Simulation summary

Crystal; Space group; Case; Theory; Remark; Result; experiment
ordered ZnSe0.8Te0.2; R3m; -; PET-OMAD-S (machine-learned potential); without LO-TO splitting; highest optical phonon frequency at Γ 236 cm⁻¹; -
Sr3Sc4O9; R-3m; -; r2SCAN meta-GGA; -; "harmonic mean of the directional hole effective masses 1.284 m₀; maximum phonon frequency at Γ (simulation cell) 776.1 cm⁻¹"; -
Cu3PTe4; P-43m; -; PET-OMat-S (machine-learned potential); -; bulk modulus 55 GPa; -
chalcopyrite CdSiP2; -; at a pressure of 2 GPa; PBE0; -; computed minimum direct band gap 2.628 eV; CdSiP2 (chalcopyrite, I-42d) at ambient pressure: smallest direct gap = 2.71 eV (90 K, thermoreflectance)
Cu8Co; I4/mmm; -; PET-OMat-S (machine-learned potential); -; "elastic constant C44 82.34 GPa; Poisson's ratio (Voigt–Reuss–Hill average) 0.339; isotropic aggregate VP 4.927 km s⁻¹; speed of sound (shear waves, polycrystal) 2.430 km s⁻¹; Debye temperature from elastic constants 357.9 K"; -
Ba3Y2S6; I4/mmm; -; DD-r2SCANH; -; computed minimum direct band gap 3.209 eV; -
AlB2N3; I-4m2; -0.5% biaxial strain parallel to (001); r2SCAN meta-GGA; -; "E(ε) − E(0) 0.850 meV/atom; average in-plane stress (tensile positive) -3.261 GPa"; -
Y2RuP; Amm2; -; PET-OMAD-S (machine-learned potential); -; volume per atom 20.2 Å3/atom; -
CsIrTe2; R-3m; +0.75% uniaxial strain along [0001]; r2SCAN+D3(BJ)-ATM; -; wavenumber of the lowest-lying optical phonon at the Brillouin zone centre (negative if imaginary) 50.71 cm⁻¹; -
SrPbCd2O2S2; P3m1; in the SrPbZn2O2S2 lattice; r2SCAN+rVV10; -; wavenumber of the lowest-lying optical phonon at the Brillouin zone centre (negative if imaginary) 29.97 cm⁻¹; -
TcNiPdSe6; P312; -; r2SCAN+rVV10; -; formation enthalpy -0.29 eV atom⁻¹; -
GaAl2As2Sb; I-4m2; -; DFT (PBEsol); -; wavenumber of the lowest-lying optical phonon at the Brillouin zone centre (negative if imaginary) 63.35 cm⁻¹; -
SrRhGa; P4/nmm; -0.75% biaxial strain parallel to (001); DFT (PBEsol); -; wavenumber of the lowest-lying optical phonon at the Brillouin zone centre (negative if imaginary) 93.04 cm⁻¹; -
Zr2Cd3; P4/nmm; -; DFT (PBEsol); -; "GH 38.75 GPa; Hill-averaged Young's modulus 101.7 GPa; elastic constant C11 124.2 GPa; elastic constant C12 69.96 GPa; elastic constant C13 75.88 GPa; elastic constant C33 122.8 GPa"; -
MgLaCd2; Fm-3m; -; DFT-LDA; -; "average DOS within approximately ±0.2 eV of the Fermi level 0.415 states/eV per atom; average band velocity magnitude at EF 7.070 10⁵ m/s"; -
FeCo2Sb; I4/mmm; -; DFT (PBEsol); -; wavenumber of the lowest-lying optical phonon at the Brillouin zone centre (negative if imaginary) 138.3 cm⁻¹; -
YZnNiSn2; I-4m2; -; HSE06 hybrid DFT; -; wavenumber of the lowest-lying optical phonon at the Brillouin zone centre (negative if imaginary) -44.46 cm⁻¹; -
hexagonal diamond Si; -; +2% biaxial strain parallel to (11-20); spline MEAM (force field); -; "E(ε) − E(0) 10.51 meV/atom; average in-plane stress (tensile positive) 4.039 GPa"; -
Ta4Pd; I4/mmm; -; HSE12s; -; average DOS within approximately ±0.2 eV of the Fermi level 0.768 states/eV per atom; -
GePb2Te3; P-3m1; -; DFT-LDA; -; volume per atom 29.8 Å3/atom; -
SrAl2Te4; I422; -1.5% biaxial strain parallel to (001); r2SCAN meta-GGA; -; "length of lattice vector a 8.275 Å; unit cell dimension c 6.759 Å; ρ 4.679 g/cm3; average nearest-neighbor distance 2.755 Å; d_min(Sr–first shell) 3.498 Å; largest Sr–ligand distance in the first coordination shell 3.498 Å"; -
ZrTiN2O; C2/m; -; r2SCAN+rVV10; -; volume per atom 12.1 Å3/atom; -
Au3Zn; Cmmm; -; HSE06 hybrid DFT; -; computed band gap Eg 0.00 eV; -
Ta2Nb2Pt; Cm; -; DFT-LDA; -; average DOS within approximately ±0.2 eV of the Fermi level 0.771 states/eV per atom; -
AuCd5; P-62m; on the lattice of AuAg5; r2SCAN meta-GGA; -; "average DOS within approximately ±0.2 eV of the Fermi level 0.234 states/eV per atom; Drude plasma energy ħω_p averaged over directions 7.564 eV; Drude plasma frequency for light polarized in the basal plane 6.907 eV; ωp ∥ c 8.730 eV; product of resistivity and electron mean free path, averaged over directions 11.91 10⁻¹⁶ Ω m²; basal-plane ρλ 14.11 10⁻¹⁶ Ω m²"; -
VNb3C2P2; P3m1; -; PET-MAD-S 1.6 (machine-learned potential); -; formation enthalpy -0.87 eV atom⁻¹; -
CrNbC2; Pmm2; -; RPA@r2SCAN; -; formation enthalpy -0.01 eV atom⁻¹; -
RbCaAt3; P63/mmc; -; HLE17; -; CBM effective mass 1.07 m₀; -
ordered Mg1.75Zn0.25Ge; P-43m; -; PET-OMAD-S (machine-learned potential); -; formation enthalpy -0.23 eV atom⁻¹; -
Ba2PCl; R-3m; -; r2SCAN meta-GGA; -; volume per atom 35.5 Å3/atom; volume = 35.15 Å³/atom (diffraction)
BaAg3Si; R3m; -; PET-MAD-S 1.6 (machine-learned potential); -; wavenumber of the lowest-lying optical phonon at the Brillouin zone centre (negative if imaginary) -26.25 cm⁻¹; -
BaSrAlTaO6; F-43m; -; r2SCAN meta-GGA; -; Debye temperature from elastic constants 571.5 K; -